First-principles data

According to r2SCAN+rVV10, Co$_5$Ru (P-62m, no. 189) has an E$_{form}$ of 0.10 eV atom⁻¹.
At the MACE-MPA-0 (machine-learned potential) level, Cr$_2$PtRh (Cmmm, no. 65) (remark: not the ground state; without LO-TO splitting) shows a highest Γ-point phonon frequency of 228 cm^-1.
At the SevenNet-0 (machine-learned potential) level, C$_2$CsCu (P4/mmm, no. 123) shows an E$_{form}$ of 0.19 eV atom⁻¹.
According to HSE06, Mg3Y2Co2 (Cmmm) has a DOS within ~0.2 eV of E$_F$ of 0.346 states/eV per atom, a G$_{Hill}$ of 32.34 GPa, an isotropic Young's modulus in the Voigt–Reuss–Hill (VRH) scheme of 81.48 GPa, an isotropic Poisson ratio (VRH) of 0.260, a longitudinal acoustic velocity (polycrystalline average) of 4.922 km/s and a transverse wave speed c$_T$ in a polycrystalline solid of 2.804 km/s.
At the PBEsol level, Au$_5$S$_4$Sb (P-1, no. 2) shows a computed energy band gap of 0.00 eV.
At the HSE06 level, rock-salt YN (Fm-3m) shows a volume per atom of 14.5 A^3/atom. Experiment gives it a volume of 14.50 Å³/atom (diffraction).
According to r2SCAN, Sc4SeO2 (R-3m) has a volume per atom of 15.6 A^3/atom.
According to PET-OMAD-S (machine-learned potential), B$_2$GaP$_2$Sb (P3m1, no. 156) has an E$_{form}$ of 0.02 eV atom⁻¹.
According to HSE06, Ir$_2$Tl$_5$ (C2/c, no. 15) has an E$_{form}$ of 0.21 eV atom⁻¹.
According to GAM, La$_2$MgS$_6$Si (R-3, no. 148) has a volume per atom of 21.3 A^3/atom.
At the LDA level, Ga$_7$Ti (Fm-3m, no. 225) (under biaxial strain of +1% in the (001) plane, other dimensions fixed) shows a DOS within ~0.2 eV of E$_F$ of 0.552 states/eV per atom.
At the PBEsol level, ordered Cd$_{0.5}$Zn$_{0.5}$Se (P3m1, no. 156) (-2.4% biaxial strain parallel to (0001)) shows a strain energy of 9.657 meV atom⁻¹ and an avg. in-plane stress (+ = tension) of -2.469 GPa.
At the MACE-MPA-0 (machine-learned potential) level, NbNi$_7$ (Fm-3m, no. 225) shows an E$_{form}$ of -0.06 eV atom⁻¹.
According to PBEsol, CoNiSn$_6$ (R-3, no. 148) has a density of 7.766 g/cc, an average distance from each atom to its closest neighbor of 2.494 angstrom, a lattice parameter along the a axis of 5.946 angstrom, a lattice parameter c of 17.39 angstrom and an average of the 6 shortest interatomic distances from the Ni site of 2.521 angstrom.
At the r2SCAN level, Au$_4$LaSn$_4$Sr (P4mm, no. 99) shows an E$_{form}$ of -0.63 eV atom⁻¹.
According to TPSSh, O$_6$SeY$_2$ (I-42m, no. 121) (-3% biaxial strain parallel to (110)) has a computed minimum direct band gap of 4.919 eV.
According to HSE06, MgZrF6 (P4/mmm) (P4/mmm order with 67% unlike pairs) has a computed energy band gap of 6.61 eV.
At the SOGGA level, As$_2$Ba$_3$Cr$_2$O$_5$Sc$_2$ (I4/mmm, no. 139) shows a DOS within ~0.4 eV of E$_F$ of 0.285 states/eV per atom and a largest single-site spin moment (m$_{max}$) of 2.601 μ_B.
At the r2SCAN+rVV10 level, C8H4N2S2 (P21/c) (at 4 GPa) shows a hole conductivity effective mass (directional harmonic mean) of 1.701 m₀.
At the DD-PBE0 level, xenon difluoride (XeF$_2$) (I4/mmm, no. 139) (-1.5% [001] uniaxial strain) shows a computed minimum direct band gap of 7.279 eV.
According to r2SCAN, Al$_3$NbRu$_4$ (Cmmm, no. 65) (+0.8% biaxial strain parallel to (100)) has a DOS within ~0.2 eV of E$_F$ of 0.424 states/eV per atom, a strain energy of 2.430 meV atom⁻¹ and an avg. in-plane stress (+ = tension) of 3.473 GPa.
At the LDA level, H$_6$MgSr$_2$ (P-3m1, no. 164) (remark: doubtful) shows a hole conductivity effective mass (directional harmonic mean) of 0.462 m₀.
At the r2SCAN+SOC level, MgMo$_5$S$_8$ (F-43m, no. 216) (remark: doubtful: the gap is so narrow that the bands may be inverted) shows a CBM effective mass of 0.45 m₀.
At the r2SCAN level, HfZr2C2 (Immm) shows a lattice parameter along the a axis of 3.317 angstrom, a cell parameter along the b axis of 4.698 angstrom, a lattice parameter c of 9.907 angstrom, a density of 8.282 g/cc and an average distance from each atom to its closest neighbor of 2.284 angstrom.
At the M06-SX level, Hg$_2$SiTe$_4$ (Aem2, no. 39) (remark: doubtful: it includes the strain energy of another functional's geometry) shows an E − E(I-4 ordering) of 77.75 meV atom⁻¹.
According to PBEsol, hexagonal zirconium ruthenium phosphide (-0.5% biaxial strain parallel to (11-20)) has a strain energy of 0.905 meV atom⁻¹ and an avg. in-plane stress (+ = tension) of -1.971 GPa.
According to PET-OMat-S (machine-learned potential), Al$_6$CoCu$_2$Ru (P3m1, no. 156) (remark: without LO-TO splitting) has a highest Γ-point phonon frequency of 379 cm^-1.
According to HSE06, TaCu6Al5 (Cmmm) (+1.6% biaxial strain in the (001) plane) has a volume per atom of 13.8 A^3/atom.
According to r2SCAN, Al$_4$Co$_4$Ir$_2$NiPtTi$_4$ (I-42m, no. 121) (-2% [001] uniaxial strain) has a lattice parameter along the a axis of 6.029 angstrom, a lattice parameter c of 11.70 angstrom, a density of 9.163 g/cc, an average distance from each atom to its closest neighbor of 2.560 angstrom, a minimum first-shell distance around Ni of 2.544 angstrom and a distance from nickel to the furthest atom in its first coordination sphere of 2.546 angstrom.
At the PBEsol level, Sn4CdSe2Te3 (R3m) shows an E$_{form}$ of -0.34 eV atom⁻¹.
According to optB88-vdW, beryllium nitride (Be$_3$N$_2$) (P6$_3$/mmc, no. 194) (+1.5% biaxial strain parallel to (0001)) has a CBM effective mass of 0.36 m₀.
According to LDA, fcc argon (Fm-3m, no. 225) (under biaxial strain of +1.6% in the (111) plane, other dimensions fixed) has a strain energy of 0.772 meV atom⁻¹ and an avg. in-plane stress (+ = tension) of 0.243 GPa.